Calculated properties

Q: What does HISS give for CaMg4La5 (110) in P4/mmm (8.3 Å slab)?
A: The calculated band gap is 0.00 eV.

Task: estimate the DFT-HSE06 result for a (11-20) surface slab of Pt2Ag (≈12-Å-thick layer, film plane {110} in the underlying cubic frame).
Answer: calculated band gap 0.00 eV

Task: estimate the HISS result for the (010) surface of Cs4RuO4 in C2/m (13.2 Å film).
Answer: calculated band gap 2.44 eV

Q: What does GW (G₀W₀@r2SCAN) give for ordered Mg0.25Zn0.75SiN2 in C2?
A: The calculated band gap is 4.66 eV.

Task: estimate the DFT-HSE06 result for a (010) surface slab of sodium gallate (roughly 7 Å in thickness, outermost Na sites occupied by K).
Answer: calculated band gap 4.00 eV

Task: estimate the DFT-r2SCAN result for zinc silicate in I-42m.
Answer: calculated band gap 3.27 eV
Measurements on Zn2SiO4 (willemite, R-3) find a band gap of 5.4 eV.

Q: What does optPBE-vdW give for SrCu3Si2 (10-10) in P6_3/mmc (7.0 Å slab)?
A: The calculated band gap is 0.00 eV.

Task: estimate the HSE12 result for ordered NbSe0.75S1.25 in Cm.
Answer: calculated band gap 0.00 eV

Task: estimate the HISS result for the (10-10) surface of BaTlSb in P63mc (16.7 Å film).
Answer: calculated band gap 0.79 eV

Task: estimate the revPBE0 result for zirconium dioxide in Pnma.
Answer: calculated band gap 6.53 eV
Experimentally, ZrO2 (P21/c) has a band gap of 5.5 eV.

Task: estimate the DFT-r2SCAN result for In3BiTe4 in I4/mmm.
Answer: calculated band gap 0.00 eV

Task: estimate the HSEsol result for zinc telluride in Pmmn.
Answer: calculated band gap 2.06 eV
In the lab, ZnTe (F-43m) shows a band gap of 2.26 eV (bulk).

Q: What does HSE12s give for a (110) surface slab of Fe2CuAl3 (roughly 8 Å in thickness, outermost Cu sites occupied by Mn)?
A: The calculated band gap is 0.00 eV.

Q: What does DFT-HSE06 give for Cu4P4As7N in P1?
A: The calculated band gap is 0.48 eV.

Q: What does DFT-HSE06 give for Mg2Rh in I4/mmm?
A: The calculated band gap is 0.00 eV.

Q: What does r2SCAN+SOC give for Ta2NbP in Cmcm?
A: The calculated band gap is 0.00 eV.

Q: What does HSEsol give for cadmium diarsenide (001) in P2_1/c (8.2 Å slab) (remark: doubtful: the cells may differ in a second way, such as a distortion that only some of them made, so their differences needn't come from the stated change)?
A: The calculated band gap is 0.99 eV.
As measured, bulk CdAs2 (I4122) has a band gap of 1.0 eV (298 K).

Q: What does DFT (LDA) give for CaHgO2 in C2/m?
A: The calculated band gap is 2.39 eV.

Task: estimate the DFT-HSE06 result for IrAu2Zn5 (100) in I4/mmm (4.0 Å slab).
Answer: calculated band gap 0.00 eV

Task: estimate the r2SCAN0 result for Sr2OSe in Cmcm.
Answer: calculated band gap 3.85 eV

Q: What does DFT-r2SCAN give for AgPt3Cu2Al10 in Amm2?
A: The calculated band gap is 0.00 eV.

Task: estimate the DFT-r2SCAN result for WCr4 (110) in I4/m (13.7 Å slab).
Answer: calculated band gap 0.00 eV

Task: estimate the r2SCAN+D3(BJ) result for NaCaP (110) in F-43m (19.0 Å slab).
Answer: calculated band gap 1.77 eV

Q: What does optB86b-vdW give for Cu2SiS3 in Imm2?
A: The calculated band gap is 0.24 eV.
In experiments on Cu2SiS3 (phase not stated), the band gap is 2.56 eV.

Task: estimate the DFT-PBEsol result for CaRu2Ga5 in C2/m.
Answer: calculated band gap 0.00 eV

Task: estimate the DFT-HSE06 result for a (0001) surface slab of MgAg3 (roughly 7 Å in thickness, outermost Ag sites occupied by Cd).
Answer: calculated band gap 0.00 eV

Task: estimate the HISS result for a two-dimensional crystal of USb2O6 in C2/m (1-layer slab).
Answer: calculated band gap 4.57 eV

Q: What does BEEF-vdW give for AgAuCu12Ga2 in Imm2?
A: The calculated band gap is 0.00 eV.

Q: What does DFT-PBEsol give for the (100) surface of Al2O3 in Cmc21 (19.4 Å film)?
A: The calculated band gap is 1.83 eV.
Measurements on bulk Al2O3 (α, R-3c) find a band gap of 8.8 eV (300 K).

Q: What does DFT-HSE06 give for TiRhP in F-43m?
A: The calculated band gap is 1.71 eV.

Task: estimate the r2SCAN50 result for ordered MgS0.75Te0.125Se0.125 in I-42m.
Answer: calculated band gap 5.49 eV

Task: estimate the DFT-r2SCAN result for SrMgGaGe2 in I-4m2.
Answer: calculated band gap 0.00 eV